First-principles data

SnMgCu2Te4 in I-4, No. 82 by DFT (r2SCAN) → density 5.42 g/cm³, energy above competing phases 26 meV/atom, cohesive energy 3.10 eV/atom
tantalum arsenide in I41md, No. 109, (001) surface plane by RPBE (remark: on the Ta side of (001), next to Ta) → energy of CO2's fragments side by side in RPBE -3.49 eV
MoW3Se8 in P-6m2, No. 187, phosphorus atom occupying a selenium lattice site (P_{Se}) by r2SCAN+rVV10, against HSE06's band edges → defect's acceptor level, above the valence-band top 0.08 eV, defect's deepest level, from the nearer band edge 0.08 eV
scandium carbodiimide in R-3c, No. 167 by the study of doping limits (r2SCAN+rVV10, against HSE06's band edges) → n-type doping limit below the conduction-band bottom 0.69 eV, p-type doping limit above the valence-band top 1.82 eV, higher doping limit 1.82 eV
Pa3Ge in Pm-3m, No. 221 by DFT (r2SCAN) → density 14.19 g/cm³, cohesive energy 6.07 eV/atom, states at Fermi level 1.87 per eV per atom
Te2SO7 in Pmn21 by r2SCAN+rVV10 → volume 14.2 Å³/atom [observed: volume = 14.33 Å³/atom (diffraction)]
Zr2CTe in P63/mmc, No. 194 by r2SCAN+rVV10 → volume 18.1 Å³/atom
Ag2Al2Te3S in C2 by a fit to the RPA's screening (on r2SCAN's bands) → inverse range of the screening 1.19 Å⁻¹